Computed values

Compound  Symmetry  Case  Method  Remark  Result  experiment
LaGa6Si  P4/mmm  -  r2SCAN+SOC  -  energy of formation -0.27 eV per atom  -
SrZrSi<sub>2</sub>O<sub>7</sub>  C2  +1% biaxial strain in the (001) plane  PBEsol  -  static permittivity 13.2  -
Y<sub>2</sub>AgPt<sub>5</sub>P<sub>2</sub>  I4mm  -  PET-MAD-S 1.6 (machine-learned potential)  -  transverse speed of sound in a polycrystal 2.110 km/s; elastic Debye temperature 270.3 K  -
SiGeO<sub>4</sub>  Cc  +1.6% biaxial strain in the (001) plane  r2SCAN  -  static permittivity 4.3  -
AgLaZnIn2  I4mm  -  r2SCAN  -  resistivity at 300 K 21.9 μΩ cm  -
Ca<sub>2</sub>LiO<sub>2</sub>Br  R-3m  -  HISS+SOC  -  calculated band gap 5.02 eV  -
HfO2  Pca21  +2% biaxial strain in the (100) plane  PBEsol  -  calculated smallest direct gap 4.423 eV  unstrained HfO2 (monoclinic, P21/c): smallest direct gap = 5.61 eV (powder, 300 K, diffuse reflectance)
PtPd<sub>2</sub>In  P4/mmm  -  r2SCAN  -  density of states within about 0.2 eV of the Fermi level 0.732 states/eV per atom; mean Fermi velocity 4.014 10⁵ m/s  -
Ga<sub>3</sub>TeSe<sub>2</sub>  Cm  +0.5% biaxial strain in the (001) plane  PET-OMAD-S+D3(BJ) (machine-learned potential)  -  lowest optical phonon at the zone centre (negative if imaginary) 44.93 cm⁻¹  -
MgCu<sub>4</sub>Sn  F-43m  -  PET-OMAD-S (machine-learned potential)  -  lowest optical phonon at the zone centre (negative if imaginary) 69.65 cm⁻¹  -
Ga<sub>7</sub>NSb<sub>6</sub>  I-4m2  -  PET-OMAD-S (machine-learned potential)  without LO-TO splitting  top optical phonon 336 cm⁻¹  -
HfAl<sub>5</sub>  Cmmm  -1% uniaxial strain along [001]  r2SCAN  -  lattice constant a 4.037 Å; lattice constant b 12.63 Å; lattice constant c 3.911 Å; density 5.218 g/cm³; mean distance to the nearest neighbour 2.811 Å; shortest distance from Hf to its first shell of neighbours 2.811 Å  -